DFT results

Formula & Space group & System & Functional & Remark & Result & measured \\
\hline
LaRuIrB2 & I-4m2 & - & HSE12s & - & density of states within about 0.2 eV of the Fermi level 0.166 states/eV per atom; shear modulus (Hill average) 82.46 GPa; Young's modulus (Hill average) 205.7 GPa; elastic constant C11 359.4 GPa; elastic constant C12 93.72 GPa; elastic constant C13 47.31 GPa & - \\
HfS & P63/mmc & - & r2SCAN & - & density of states within about 0.2 eV of the Fermi level 0.279 states/eV per atom; mean Fermi velocity 5.305 10⁵ m/s & - \\
InGa2Al2N5 & R3m & - & TASK & - & computed smallest direct gap 1.915 eV & - \\
anatase-type zirconium oxide & - & - & HSE06 & - & computed band gap 5.52 eV & ZrO2 (phase not stated): band gap 5.8 eV (indirect) \\
LaAg4Si2 & I4/mmm & - & PET-OMat-S (machine-learned potential) & - & elastic constant C11 41.92 GPa; elastic constant C12 119.7 GPa; elastic constant C13 54.59 GPa; elastic constant C33 135.9 GPa; elastic constant C44 -3.79 GPa & - \\
CaY2P & R-3m & - & MACE-MPA-0 (machine-learned potential) & - & lowest optical phonon at the zone centre (negative if imaginary) 43.50 cm⁻¹ & - \\
CaOsPtSi2 & I-4m2 & - & PBEsol & - & volume 16.7 Å³/atom & - \\
Cs2Sr2SbAs & P4mm & - & PBEsol & without LO-TO splitting & highest zone-center phonon frequency 145 cm-1 & - \\
Zn5GaSn & P4/mmm & - & OFR2 & - & volume 17.3 Å³/atom & - \\
chalcopyrite CuBSe2 & - & - & TASK & - & computed band gap 2.12 eV & - \\
Zr2ZnN & R-3m & - & HSE06 & without LO-TO splitting & highest zone-center phonon frequency 526 cm-1 & - \\
BaSrCaFeO5 & Imm2 & - & PBEsol & doubtful & formation energy -2.43 eV/atom & - \\
TaRuCu2 & I4/mmm & - & PBEsol & - & elastic constant C13 170.2 GPa; elastic constant C33 284.5 GPa; elastic constant C44 127.0 GPa; Drude plasma energy (mean over directions) 4.742 eV; Drude plasma energy (in the basal plane) 5.175 eV; Drude plasma energy (along c) 3.728 eV & - \\
MnFe2In3 & P4/mmm & - & PBEsol+DMFT & - & largest lasting moment of a d shell in the paramagnet 3.183 μB; largest instantaneous moment of a d shell 3.401 μB & - \\
Cs2Mg2SbBi & P4mm & - & PBEsol & - & elastic Debye temperature 154.7 K & - \\
NaSc2NbO6 & R3 & - & PBEsol & doubtful: two programs disagree under PBEsol & mean electron effective mass 2.52 m_e & - \\
orthorhombic copper germanium selenide & - & -1% biaxial strain parallel to (010) & HSE06 & - & volume 21.6 Å³/atom & unstrained Cu2GeSe3 (Cc): volume 21.48 Å³/atom (293 K, diffraction) \\
Ga2Al5P4As3 & R3m & same cell size and shape as Ga2Al5P4Sb3 & HSE06 & - & computed smallest direct gap 1.567 eV & - \\
L12 Fe3Pt & Pm-3m & +2.4% biaxial (110) strain at constant perpendicular cell length & r2SCAN & - & lowest optical phonon at the zone centre (negative if imaginary) 93.77 cm⁻¹ & - \\
Ba4Hf3O10 & I4/mmm & - & MACE-MPA-0+D3(BJ) (machine-learned potential) & - & lowest optical phonon at the zone centre (negative if imaginary) 50.93 cm⁻¹ & - \\
Li2BeSnS4 & I-4 & - & MACE-MPA-0 (machine-learned potential) & - & formation energy -0.96 eV/atom & - \\
AlBN2 & Pmc21 & -3.6% biaxial strain in the (100) plane & PBEsol & - & lowest optical phonon at the zone centre (negative if imaginary) 255.9 cm⁻¹; mean lattice thermal conductivity at 300 K 63.41 W/(m K); mean lattice thermal conductivity at 300 K with a single isotope of each element 64.16 W/(m K) & - \\
MnNbAl & P63/mmc & on the lattice of TiNbAl & PBEsol+SOC & - & computed band gap 0.00 eV & - \\
Ta4HfNb3C4 & P1 & - & r2SCAN & - & bulk modulus 239 GPa & - \\